{"compound": "SrTiO3 (perovskite, 8 f.u. cell, 4 Ca in place of Sr)", "system": "one quasi-random cell, (001) film at -1% biaxial strain, space group Pm, pseudocubic axes a ≤ b", "method": "PBEsol", "remark": "not checked against measurements; for one orientation of the dopants", "unit-cell edge length a [Å]": 3.824, "b-axis length [Å]": 3.824, "unit-cell edge length c [Å]": 3.890, "V_cell/Z [Å3]": 56.90}
{"compound": "wurtzite Al0.67Sc0.33N with Be on 6.25% of the cation sites and compensating vacancies on 2.08% of the N sites", "system": "stress-free, one quasi-random Al29Sc16Be3N47 cell", "method": "HSE06", "remark": "not checked against measurements", "unit-cell edge length a [Å]": 3.256, "cell parameter c [Å]": 4.980}
{"compound": "rock salt GaN with Zn on 16.7% of the cation sites and Zr on 16.7% of the cation sites", "system": "stress-free, one quasi-random Ga32Zn8Zr8N48 cell", "method": "LDA", "remark": "not checked against measurements", "unit-cell edge length a [Å]": 4.279}
{"compound": "w-Al0.83Sc0.17N:Ga with Ga at 8.33% of cation sites", "system": "stress-free, one quasi-random Al36Sc8Ga4N48 cell", "method": "r2SCAN", "unit-cell edge length a [Å]": 3.188, "cell parameter c [Å]": 5.032}
{"compound": "layered hexagonal phase of ZnO with a magnesium cation fraction of 33.3%, constrained to stay flat", "system": "clamped to the wurtzite phase's (0001) plane at -1% biaxial strain, one quasi-random Zn32Mg16O48 cell", "method": "PBEsol", "remark": "not checked against measurements", "unit-cell edge length a [Å]": 3.212, "cell parameter c [Å]": 4.841}
{"compound": "Ca-doped polar orthorhombic ZrO2 (Pca2₁) with Ca on 9.38% of cation sites and charge-compensating vacancies on 4.69% of O sites", "system": "stress-free, one quasi-random Zr29Ca3O61 cell", "method": "HSE06", "remark": "not checked against measurements; the polar phase is strongly distorted", "unit-cell edge length a [Å]": 5.217, "b-axis lattice constant [Å]": 5.115, "cell parameter c [Å]": 5.120}
{"compound": "perovskite-phase CaTiO3", "system": "(001) film at -3% biaxial strain, space group Pm, pseudocubic axes a ≤ b", "method": "r2SCAN+rVV10", "remark": "not checked against measurements", "unit-cell edge length a [Å]": 3.694, "b-axis length [Å]": 3.694, "unit-cell edge length c [Å]": 3.938, "V_cell/Z [Å3]": 53.74, "mean interoctahedral B–X–B bond angle [degrees]": 152.5, "maximum absolute deviation of the lattice angles α, β, γ from 90° [degrees]": 0.9}
{"compound": "indium phosphide (InP)", "space_group": "F-43m, No. 216", "system": "under a constant hydrostatic tension of 2 GPa", "method": "RPBE", "lattice parameter along the a axis [Å]": 6.099, "experiment": "InP (cubic, F-43m) at ambient pressure: a = 5.869 Å"}
{"compound": "Zn/Zr co-doped rocksalt GaN with 8.33% Zn and 8.33% Zr on the cation sites", "system": "stress-free, one quasi-random Ga40Zn4Zr4N48 cell", "method": "r2SCAN+rVV10", "remark": "not checked against measurements", "unit-cell edge length a [Å]": 4.264}
{"compound": "Ba-doped polar orthorhombic HfO2 (Pca2₁) with Ba on 3.12% of cation sites and charge-compensating vacancies on 1.56% of O sites", "system": "(111) film at -1% biaxial strain, one quasi-random Hf31BaO63 cell", "method": "r2SCAN+rVV10", "remark": "not checked against measurements", "unit-cell edge length a [Å]": 5.230, "b-axis lattice constant [Å]": 5.000, "cell parameter c [Å]": 5.049}
{"compound": "zinc-blende-type Al0.75Sc0.25N alloyed with Zn and Si at cation fractions of 8.33% and 8.33%, respectively", "system": "stress-free, one quasi-random Al28Sc12Si4Zn4N48 cell", "method": "LDA", "remark": "not checked against measurements", "unit-cell edge length a [Å]": 4.454}
{"compound": "the 180° domain wall on (11-20) in wurtzite Al0.917Mg0.042Zr0.042N", "system": "the armchair inversion boundary, one random arrangement of 240 sites", "method": "r2SCAN+rVV10", "a-axis lattice constant of the single-domain state [Å]": 3.136, "c-axis lattice constant of the single-domain state [Å]": 4.998}
{"compound": "Ca-Zn compound CaZn5", "space_group": "P6/mmm, No. 191", "method": "r2SCAN", "lattice parameter along the a axis [Å]": 5.3158, "cell parameter along the c axis [Å]": 4.1746, "experiment": "a = 5.39, c = 4.22 Å (D2d)"}
{"compound": "BN", "space_group": "F-43m", "method": "r2SCAN", "lattice parameter along the a axis [Å]": 3.613, "experiment": "a = 3.616 Å (c-BN, 298 K, X-ray structural analysis)"}
{"compound": "boron-doped Ga0.75Sc0.25N, rocksalt phase, doping level 12.5% of cation sites", "system": "stress-free, one quasi-random Ga30Sc12B6N48 cell", "method": "PBEsol", "remark": "not checked against measurements", "unit-cell edge length a [Å]": 4.311}
{"compound": "wurtzite AlN with In on 8.33% of the cation sites", "system": "(0001) film at +3% biaxial strain, one quasi-random Al44In4N48 cell", "method": "LDA", "remark": "not checked against measurements", "unit-cell edge length a [Å]": 3.215, "cell parameter c [Å]": 4.908}
{"compound": "zinc blende GaN doped with 8.33% Er on the cation sites", "system": "stress-free, one quasi-random Ga44Er4N48 cell", "method": "LDA", "remark": "not checked against measurements", "unit-cell edge length a [Å]": 4.512}
{"compound": "ZnO (wurtzite), Hf content 2.08% of cation sites, compensating cation vacancies 2.08% of cation sites", "system": "stress-free, one quasi-random Zn46HfO48 cell", "method": "r2SCAN", "remark": "not checked against measurements", "unit-cell edge length a [Å]": 3.249, "cell parameter c [Å]": 5.198}
{"compound": "w-Al0.67Sc0.33N:La with La at 16.7% of cation sites", "system": "(0001) film at -1% biaxial strain, one quasi-random Al24Sc16La8N48 cell", "method": "r2SCAN+rVV10", "remark": "not checked against measurements", "unit-cell edge length a [Å]": 3.383, "cell parameter c [Å]": 5.218}
{"compound": "w-GaN:La with La at 33.3% of cation sites", "system": "(0001) film at +3% biaxial strain, one quasi-random Ga32La16N48 cell", "method": "PBEsol", "remark": "not checked against measurements", "unit-cell edge length a [Å]": 3.534, "cell parameter c [Å]": 5.343}
{"compound": "RP-phase Ba3Ti2O7", "system": "(001) film at +2% biaxial strain, space group Fmm2, the ideal Ruddlesden-Popper cell's axes a ≤ b", "method": "PBEsol", "remark": "not checked against measurements", "unit-cell edge length a [Å]": 4.074, "b-axis length [Å]": 4.074, "unit-cell edge length c [Å]": 20.793, "V_cell/Z [Å3]": 172.60, "mean interoctahedral B–X–B bond angle [degrees]": 172.8}
{"compound": "vacancy-compensated layered hexagonal Al0.75Sc0.25N (buckling fixed at zero, 12.5 cation% Zn, 4.17% of N sites vacant)", "system": "stress-free, one quasi-random Al30Sc12Zn6N46 cell", "method": "r2SCAN+rVV10", "remark": "not checked against measurements", "unit-cell edge length a [Å]": 3.420, "cell parameter c [Å]": 4.289}
{"compound": "Sn-substituted rutile TiO2 (3 Sn_Ti per 8-f.u. cell)", "system": "one quasi-random cell, stress-free, space group Imm2, the ideal rutile cell's axes a ≤ b", "method": "r2SCAN+rVV10", "remark": "not checked against measurements; functionals give different space groups", "unit-cell edge length a [Å]": 4.656, "b-axis length [Å]": 4.656, "unit-cell edge length c [Å]": 3.045, "V_cell/Z [Å3]": 33.01, "maximum absolute deviation of the lattice angles α, β, γ from 90° [degrees]": 0.3}
{"compound": "V-Ir compound VIr3", "space_group": "Pm-3m, No. 221", "method": "RPBE", "lattice parameter along the a axis [Å]": 3.851, "experiment": "a = 3.812 Å (diffraction)"}